formula	symmetry	case	method	remark	result	measured
trigonal Pb2SbCl	P3m1	-	DFT-r2SCAN	-	computed energy band gap 0.61 eV	-
orthorhombic Cr2WTaP4	Amm2	-	DFT-r2SCAN	-	volume per atom 13.7 Å³/atom	-
tetragonal SnZrBa2O6	P4/mmm	under uniaxial strain of -0.5% in the [100] direction	WC	-	volume per atom 14.5 Å³/atom	-
orthorhombic ordered Ta0.5Nb0.5C	Pmma	-	DFT-PBEsol	-	crystallographic density D_x 11.29 g/cm³; mean nearest-neighbour distance 2.221 Å; cell length a 5.314 Å; lattice parameter b 3.086 Å; c-axis lattice parameter 5.345 Å; ⟨d_NN⟩ (C site, 6-fold coordination) 2.222 Å	-
CuPt7	Fm-3m	+1% uniaxial strain along [110], other dimensions held	EAM (force field)	-	ΔE vs. the undeformed cell 1.732 meV/atom; σ (uniaxial, tension positive) 3.771 GPa	-
monoclinic Cu5Na3O4	Cm	(001) in-plane biaxial strain of -0.8%	DFT-PBE	-	volume per atom 14.3 Å³/atom	-
B1 zirconium monocarbide	-	-	DFT-PBE	without LO-TO splitting	top zone-centre optical mode 419 cm-1	zone-centre TO phonon = 13 THz (zone-centre optical mode, TO and LO not distinguished)
orthorhombic Al4Hg2Ni	Cmcm	-	DFT-PBE	-	volume per atom 18.0 Å³/atom	-
trigonal PtRb2C2	P-3m1	in the K2PtC2 lattice	DFT (LDA)	-	electron band mass 0.28 m_e	-
wurtzite SiGe	P63mc	-2.4% uniaxial strain along [0001]	DFT-r2SCAN	without LO-TO splitting	top zone-centre optical mode 426 cm-1	Si0.5Ge0.5 (diamond-type random alloy, Fd-3m): highest zone-centre phonon = 490 cm⁻¹ (film, 300 K, Raman scattering)
tetragonal SnPb4S3Se2	I4mm	under uniaxial strain of -0.5% in the [100] direction	DFT-PBEsol	-	ΔE vs. the undeformed cell 0.133 meV/atom; σ (uniaxial, tension positive) -0.300 GPa	-
cubic MoCsH3	Pm-3m	-	DFT-PBE	doubtful: it includes the strain energy of another functional's geometry	heat of formation 0.48 eV/atom	-